Calculated properties

Calculations on AlLuIn₂Se₅S [P1, #1] with DFT (PBEsol) yield a volume per atom of 24 Å³/atom. Calculations on Ga₂Al₂Sb₃P [Cmm2, #35] with r2SCAN+rVV10 yield a volume per atom of 27 Å³/atom. Calculations on Pd₂HfAg [P4/mmm, #123] with hybrid DFT (HSE06) yield a volume per atom of 17 Å³/atom. Calculations on ZnHfSc₂N [P4/mmm, #123] with DFT (PBEsol) yield a volume per atom of 16 Å³/atom. Calculations on AlBP2 [P-4m2] (-0.5% biaxial strain in the (001) plane) with DFT (r2SCAN) yield a volume per atom of 16 Å³/atom. With DFT (r2SCAN), we obtain for Al₅In₂Sb₄As₃ [R3m, #160] a volume per atom of 28 Å³/atom. With optB88-vdW, we obtain for Hf2TaSe3Te3 [P3m1] (-4.5% biaxial strain in the (0001) plane) a volume per atom of 26 Å³/atom. With hybrid DFT (HSE06), we obtain for InSnSb [P63mc] a volume per atom of 30 Å³/atom. With hybrid DFT (HSE06), we obtain for ZrNiGe [P63mc] a volume per atom of 16 Å³/atom. With mBEEF, we obtain for InFeZr₂ [P4/mmm, #123] (remark: doubtful: it relaxed to a cell whose proportions differ from the given one's by over 8%) a volume per atom of 19 Å³/atom. Calculations on K₂UO₄ (potassium uranate) [I4/mmm, #139] with hybrid DFT (HSE06) yield a volume per atom of 18 Å³/atom. In the lab, K2UO4 (I4/mmm) shows a volume of 17.62 Å³/atom (diffraction). Calculations on Mg₂NaRbAs₂ [P4mm, #99] with SG4 yield a volume per atom of 26 Å³/atom.